DFT results

* hcp Y (No. 194): DFT-r2SCAN bulk modulus K 41 GPa; vs experiment: bulk modulus 41.2 GPa (hexagonal)
* Ge3Si (P-4m2), -1.5% biaxial strain in the (001) plane: vdW-DF-cx energy difference ΔE with respect to the unstrained lattice 4.290 meV atom⁻¹, average in-plane stress (tensile positive) -2.075 GPa
* trigonal Au₃CsSe₂ (No. 164): PET-OMAD-S (machine-learned potential) (remark: doubtful: it relaxed to a cell whose proportions differ from the given one's by over 8%) volume per atom 29.9 Å3/atom; vs experiment: volume 29.64 Å³/atom (diffraction)
* half-Heusler NbRuSb (F-43m): PET-OMAD-S (machine-learned potential) Voigt-Reuss-Hill Poisson ratio ν_VRH 0.338, polycrystalline longitudinal sound velocity 5.219 km/s, transverse wave speed c_T in a polycrystalline solid 2.585 km/s, θ_D^el 323.0 K